Within DFT-PBEsol, KTiO3 [Pmm2] is found to have an a-axis lattice constant of 3.634 Å, a b-axis lattice constant of 3.634 Å and a c-axis length of 5.581 Å. Substitutional nitrogen on the oxygen site (N_O) in wurtzite magnesium oxide (6.25% N) was studied in DFT-r2SCAN, where its a-axis lattice constant equals 3.323 Å, its c-axis length equals 4.954 Å, its average bond length at the dopant site (4 nearest neighbors) equals 2.053 Å and its relative change in mean atomic volume equals 0.498 %. Within DFT-PBEsol, ReMoO6 [P4/mmm] is found to have an a-axis lattice constant of 3.764 Å, a c-axis length of 7.545 Å, a mass per unit volume of 5.874 g/cc, an average distance from each atom to its closest neighbor of 1.869 Å and an average bond length from Mo to its 6 closest atoms of 1.896 Å. Within DFT-PBEsol, IrCoCu2Al4 [Cmm2] is found to have an a-axis lattice constant of 5.019 Å, a b-axis lattice constant of 7.951 Å and a c-axis length of 5.100 Å. Substitutional zirconium on the tantalum site (Zr_Ta) in YTaC2 [R-3m] (1 in 7) was studied in DFT (LDA), where its a-axis lattice constant equals 3.268 Å, its c-axis length equals 16.54 Å, its average bond length at the dopant site (6 nearest neighbors) equals 2.293 Å and its relative change in mean atomic volume equals 1.314 %. Within DFT-PBE, substitutional lanthanum on the barium site (La_Ba) in Ba2HfS4 [I4/mmm] (10% La) is found to have an a-axis lattice constant of 4.965 Å, a c-axis length of 15.66 Å, an average bond length at the dopant site (9 nearest neighbors) of 3.192 Å and a relative change in mean atomic volume of -1.294 %. Bi substituting for Si in Mg2GeSiN4 [Pc] (1 in 4) was studied in DFT-PBE, where its a-axis lattice constant equals 5.212 Å, its b-axis lattice constant equals 6.629 Å, its c-axis length equals 5.583 Å, its average bond length at the dopant site (4 nearest neighbors) equals 2.215 Å and its relative change in mean atomic volume equals 5.480 %. Within PBE+D3(BJ), I substituting for Se (site 2 of 2) in Al4TeSe2S [P3m1] (1 in 8) is found to have an a-axis lattice constant of 3.791 Å, a c-axis length of 16.34 Å, an average bond length at the dopant site (3 nearest neighbors) of 2.852 Å and a relative change in mean atomic volume of 1.325 %. Within rVV10, CdSn5S6 [Pm] is found to have an a-axis lattice constant of 6.018 Å, a b-axis lattice constant of 4.090 Å and a c-axis length of 12.36 Å. Within DFT-PBEsol, HfZr [R-3m] is found to have an a-axis lattice constant of 3.136 Å and a c-axis length of 15.40 Å. Within DFT-PBEsol, a sheet of PbZrS2F2 is found to have an a-axis lattice constant of 3.685 Å and a height difference Δz between the highest and lowest atoms of 4.815 Å. Within DFT-PBE, NaBaPdH3 [P63/mmc] is found to have an a-axis lattice constant of 6.089 Å, a c-axis length of 6.201 Å, a mass per unit volume of 4.499 g/cc, an average distance from each atom to its closest neighbor of 2.058 Å and an average bond length from Na to its 6 closest atoms of 2.360 Å. When it is measured, a = 6.049, c = 6.061 Å (single crystal, 150 K, single-crystal X-ray diffraction). In3Ga2P3As2 [Cm] was studied in DFT-PBE, where its a-axis lattice constant equals 13.77 Å, its b-axis lattice constant equals 4.135 Å and its c-axis length equals 10.17 Å. Within DFT-PBEsol, substitutional sulfur on the carbon site (S_C) (site 2 of 2) in Ta2NbC3 [C2/m] (1 in 15) is found to have an a-axis lattice constant of 5.495 Å, a b-axis lattice constant of 9.521 Å, a c-axis length of 3.172 Å, an average bond length at the dopant site (6 nearest neighbors) of 2.447 Å and a relative change in mean atomic volume of 2.949 %. Te substituting for As in cubic BAs [F-43m] (12.5% Te) was studied in DFT-r2SCAN, where its a-axis lattice constant equals 4.849 Å, its average bond length at the dopant site (4 nearest neighbors) equals 2.221 Å and its relative change in mean atomic volume equals 3.940 %. Within DFT-PBEsol, substitutional zinc on the aluminum site (Zn_Al) (site 3 of 4) in GaAlP2 [Pm] (25% Zn) is found to have an a-axis lattice constant of 7.615 Å, a b-axis lattice constant of 3.833 Å, a c-axis length of 11.04 Å, an average bond length at the dopant site (4 nearest neighbors) of 2.349 Å and a relative change in mean atomic volume of -0.697 %. Substitutional molybdenum on the tantalum site (Mo_Ta) in TaNbC [P3m1] (1 in 9) was studied in DFT-PBE, where its a-axis lattice constant equals 3.124 Å, its c-axis length equals 4.963 Å, its average bond length at the dopant site (3 nearest neighbors) equals 2.152 Å and its relative change in mean atomic volume equals -0.523 %. Substitutional chlorine on the sulfur site (Cl_S) (site 4 of 4) in β-K2Hg3Ge2S8 (12.5% Cl) was studied in DFT-PBEsol, where its a-axis lattice constant equals 10.04 Å, its b-axis lattice constant equals 7.922 Å, its c-axis length equals 9.777 Å, its mean dopant–nearest-neighbour distance equals 2.278 Å and its relative change in mean atomic volume equals 0.686 %. Substitutional carbon on the nitrogen site (C_N) in ScAlN2 [R-3m] (1 in 14) was studied in DFT-PBEsol, where its a-axis lattice constant equals 3.047 Å, its c-axis length equals 14.70 Å, its average bond length at the dopant site (6 nearest neighbors) equals 2.157 Å and its relative change in mean atomic volume equals 0.940 %. Substitutional gallium on the tin site (Ga_Sn) (next to 6 S) in Sn4S7Se [R3m] (1 in 8) was studied in DFT-PBE, where its a-axis lattice constant equals 7.550 Å, its c-axis length equals 17.70 Å, its average bond length at the dopant site (6 nearest neighbors) equals 2.510 Å and its relative change in mean atomic volume equals -2.094 %. Within DFT-PBE, beta-brass (CuZn) is found to have an a-axis lattice constant of 2.968 Å, a mass per unit volume of 8.187 g/cc, an average distance from each atom to its closest neighbor of 2.571 Å and a shortest interatomic distance of 2.571 Å. In experiments on CuZn (Pm-3m), a = 2.951 Å (CsCl type (B2)) and the density is 8.32 g/cm³ (zhanghengite, calculated from X-ray cell). Within DFT-PBEsol, substitutional indium on the lead site (In_Pb) (next to 6 Te) in Pb2MgSeTe2 [P3m1] (1 in 8) is found to have an a-axis lattice constant of 4.311 Å, a c-axis length of 10.73 Å, an average bond length at the dopant site (6 nearest neighbors) of 3.124 Å and a relative change in mean atomic volume of -0.994 %. AgTlSe [Pnma] was studied in DFT-r2SCAN, where its a-axis lattice constant equals 8.419 Å, its b-axis lattice constant equals 4.668 Å, its c-axis length equals 7.562 Å, its mass per unit volume equals 8.744 g/cc, its average distance from each atom to its closest neighbor equals 2.863 Å and its shortest interatomic distance equals 2.670 Å. When it is measured, a = 7.476, b = 4.638, c = 8.69 Å (diffraction, on the paper's own axes) and the density is 8.93 g/cm³ (TiNiSi type, X-ray diffraction). Within DFT-PBE, substitutional phosphorus on the tellurium site (P_Te) (next to 1 Cd and 3 Zn) in Cd2Zn3Se2Te3 [R3m] (16.7% P) is found to have an a-axis lattice constant of 4.278 Å, a c-axis length of 53.93 Å, an average bond length at the dopant site (4 nearest neighbors) of 2.516 Å and a relative change in mean atomic volume of -3.862 %. Within DFT-r2SCAN, substitutional carbon on the boron site (C_B) in hexagonal hafnium diboride (1 in 16) is found to have an a-axis lattice constant of 3.114 Å, a c-axis length of 3.490 Å, an average bond length at the dopant site (3 nearest neighbors) of 1.775 Å and a relative change in mean atomic volume of -0.911 %. Within DFT-PBEsol, substitutional silver on the platinum site (Ag_Pt) in CoPtSi2 [Pmn21] (1 in 8) is found to have an a-axis lattice constant of 3.424 Å, a b-axis lattice constant of 5.267 Å, a c-axis length of 5.868 Å, an average bond length at the dopant site (10 nearest neighbors) of 2.595 Å and a relative change in mean atomic volume of 0.414 %. Cu substituting for Ir in IrPd2 [P-3m1] (1 in 9) was studied in DFT-PBE, where its a-axis lattice constant equals 2.762 Å, its c-axis length equals 6.757 Å, its average bond length at the dopant site (12 nearest neighbors) equals 2.749 Å and its relative change in mean atomic volume equals -0.371 %. Zn6S5Se [P3m1] was studied in DFT-PBE, where its a-axis lattice constant equals 3.883 Å and its c-axis length equals 19.06 Å. Within DFT-r2SCAN, TiCrC2 [R-3m] is found to have an a-axis lattice constant of 2.949 Å, a c-axis length of 14.53 Å, a mass per unit volume of 5.638 g/cc, an average distance from each atom to its closest neighbor of 2.072 Å and a shortest interatomic distance of 2.054 Å. Within DFT-r2SCAN, substitutional antimony on the lead site (Sb_Pb) (site 3 of 3) in Pb6SeTe5 [P-3m1] (1 in 18) is found to have an a-axis lattice constant of 4.580 Å, a c-axis length of 22.32 Å, an average bond length at the dopant site (6 nearest neighbors) of 3.062 Å and a relative change in mean atomic volume of -0.573 %. In4GaP5 [Imm2] was studied in DFT-PBEsol, where its a-axis lattice constant equals 4.088 Å, its b-axis lattice constant equals 20.47 Å, its c-axis length equals 5.786 Å, its mass per unit volume equals 4.691 g/cc, its average distance from each atom to its closest neighbor equals 2.468 Å and its shortest interatomic distance equals 2.362 Å. TiMo [Cmmm] was studied in DFT-PBE, where its a-axis lattice constant equals 3.177 Å, its b-axis lattice constant equals 4.672 Å, its c-axis length equals 4.303 Å, its mass per unit volume equals 7.478 g/cc, its average distance from each atom to its closest neighbor equals 2.674 Å and its shortest interatomic distance equals 2.674 Å.